With GW (G0W0 from PBE), we obtain for Li2SbNbO6 (R-3) a calculated E_gap of 4.43 eV.

With PBE0, we obtain for Ge₂Sn₂S₃Se (Pm, no. 6) (remark: doubtful: the step to a band edge, which was taken from another method's bands, may not hold here) a calculated E_gap of 0.97 eV.

With HSE06@PBE, we obtain for Hf₂GeO₆ (P3̄m1, no. 164) a calculated E_gap of 3.49 eV.

With PBE, we obtain for Ge2TeSe (Pmc21) a calculated E_gap of 0.59 eV.

With PW91, we obtain for TiVO₄ (Pc, no. 7) (+3% (010) biaxial strain, out-of-plane dimension fixed) a calculated E_gap of 0.00 eV.

With HSE06, we obtain for CrTaO₄ (chromium tantalate) (I4₁md, no. 109) a calculated E_gap of 3.74 eV. In the lab, CrTaO4 (alloy, P42/mnm) shows a band gap of 2.82 eV (UV-vis diffuse reflectance).

Calculations on ZrNbCu₂ (Amm2, no. 38) with r2SCAN yield a calculated E_gap of 0.00 eV.

With HSE06@PBE, we obtain for ZrSi₃O₈ (P3, no. 143) ([0001] axis strained uniaxially by +0.8%) a calculated E_gap of 6.77 eV.